In experiments on Cr2S4Zn (Fd-3m), the saturation moment per atom is 0.8571 μB (single crystal, in a saturating field, 1.5 K, pulsed-field magnetisation). With rev-vdW-DF2, we obtain for kalininite (Cr$_2$S$_4$Zn) (remark: in its own antiferromagnetic order) a total magnetic moment per atom of 0.00 Bohr magnetons per atom. Measurements on Cr2Se4Zn (Fd-3m) find a saturation moment per atom of 0.8571 μB (spinel, 2 K, magnetisation). Calculations on spinel Cr$_2$Se$_4$Zn with MS2 yield a total magnetic moment per atom of 0.86 Bohr magnetons per atom. Calculations on Be3Mn4Si3O12S (P-43n) with revTPSS (remark: in its own antiferromagnetic order) yield a total magnetic moment per atom of 0.00 Bohr magnetons per atom. In the lab, FeLiO4P (Pnma) shows a saturation moment per atom of 0.6286 μB (orthorhombic olivine, single crystal, in a saturating field, 5 K, pulsed-field magnetization). With r2SCAN0, we obtain for triphylite (FeLiO$_4$P) (remark: in its own antiferromagnetic order) a total magnetic moment per atom of 0.00 Bohr magnetons per atom. With vdW-DF-cx, we obtain for tetragonal Mo5Si3 (I4/mcm) a total magnetic moment per atom of 0.00 Bohr magnetons per atom. With BEEF-vdW, we obtain for Cr7C3 (Pnma) a total magnetic moment per atom of 0.00 Bohr magnetons per atom. In the lab, Co (P63/mmc) shows a saturation moment per atom of 1.72 μB (extrapolated to 0 K). With vdW-DF-cx, we obtain for hcp Co (P63/mmc) a total magnetic moment per atom of 1.59 Bohr magnetons per atom. In the lab, Fe3P (I-4) shows a saturation moment per atom of 1.38 μB. With r2SCAN+D4, we obtain for tetragonal Fe$_3$P (I-4) a total magnetic moment per atom of 1.73 Bohr magnetons per atom. Calculations on EuWO4 (I41/a) with r²SCAN yield a total magnetic moment per atom of 1.17 Bohr magnetons per atom. Calculations on trogtalite (CoSe$_2$) with BEEF-vdW yield a total magnetic moment per atom of 0.33 Bohr magnetons per atom. Calculations on alpha-C$_2$SiTi$_3$ with AM05 yield a total magnetic moment per atom of 0.00 Bohr magnetons per atom. With SCAN, we obtain for monoclinic Cl$_3$Ta (C2/m) a total magnetic moment per atom of 0.00 Bohr magnetons per atom. Calculations on CsGdCdSe3 (Cmcm) with r²SCAN (remark: in its own antiferromagnetic order) yield a total magnetic moment per atom of 0.00 Bohr magnetons per atom. Calculations on monoclinic O$_{49}$W$_{18}$ (P2/m) with HSEsol yield a total magnetic moment per atom of 0.00 Bohr magnetons per atom. With PBE0, we obtain for monoclinic CaCuO$_7$P$_2$ (P2$_1$/c) (remark: in its own antiferromagnetic order) a total magnetic moment per atom of 0.00 Bohr magnetons per atom. With r2SCAN+U, we obtain for tugarinovite (MoO$_2$) a total magnetic moment per atom of 0.67 Bohr magnetons per atom. With r2SCAN+D3, we obtain for cubic Al$_{20}$LaTi$_2$ (Fd-3m) a total magnetic moment per atom of 0.00 Bohr magnetons per atom. Calculations on tetragonal Eu$_2$Ge$_2$OS$_6$Zn (P-42$_1$m) with vdW-DF3-opt2 (remark: in its own antiferromagnetic order) yield a total magnetic moment per atom of 0.00 Bohr magnetons per atom. With vdW-DF-cx, we obtain for cubic FeNbSb (F-43m) a total magnetic moment per atom of 0.00 Bohr magnetons per atom. Calculations on UAs2 (P4/nmm) with LAK (remark: in its own antiferromagnetic order) yield a total magnetic moment per atom of 0.00 Bohr magnetons per atom. Calculations on orthorhombic BaCuDy$_2$O$_5$ (Pnma) with revPBE+D3 (remark: in its own antiferromagnetic order; 4f moments left out) yield a total magnetic moment per atom of 0.00 Bohr magnetons per atom. Calculations on δ-H$_2$Ti with AM05 yield a total magnetic moment per atom of 0.00 Bohr magnetons per atom. With PBE0, we obtain for monoclinic Cl$_4$W (C2/m) a total magnetic moment per atom of 0.00 Bohr magnetons per atom. In the lab, Fe12O19Sr (P63/mmc) shows a saturation moment per atom of 0.625 μB. Calculations on M-type hexaferrite Fe$_{12}$O$_{19}$Sr with RPBE yield a total magnetic moment per atom of 0.62 Bohr magnetons per atom. Calculations on Heusler GaMnRu$_2$ with revPBE+D3 (remark: in its own antiferromagnetic order) yield a total magnetic moment per atom of 0.00 Bohr magnetons per atom. With vdW-DF3-opt2, we obtain for rhombohedral Cr$_2$O$_{12}$S$_3$ (R-3) (remark: in its own antiferromagnetic order) a total magnetic moment per atom of 0.00 Bohr magnetons per atom. Calculations on trigonal AgSe$_2$Tl (P-31m) with HSE06 yield a total magnetic moment per atom of 0.00 Bohr magnetons per atom. Calculations on NaCeP2Se6 (P21/c) with r2SCAN0 yield a total magnetic moment per atom of 0.10 Bohr magnetons per atom. With HSE06, we obtain for MnWO4 (P2/c) (remark: in its own antiferromagnetic order) a total magnetic moment per atom of 0.00 Bohr magnetons per atom. With PBE+U, we obtain for layered LiVO2 (R-3m) (remark: in its own antiferromagnetic order) a total magnetic moment per atom of 0.00 Bohr magnetons per atom. Experiment gives GdSi (Pnma) a saturation moment per atom of 3.65 μB (single crystal, in a saturating field, 4.2 K, pulsed-field magnetization up to 40 T). With r2SCAN0, we obtain for orthorhombic GdSi (Pnma) a total magnetic moment per atom of 3.88 Bohr magnetons per atom. With revPBE, we obtain for Sr2CuO2Cl2 (I4/mmm) (remark: it relaxed far from the starting structure) a total magnetic moment per atom of 0.00 Bohr magnetons per atom.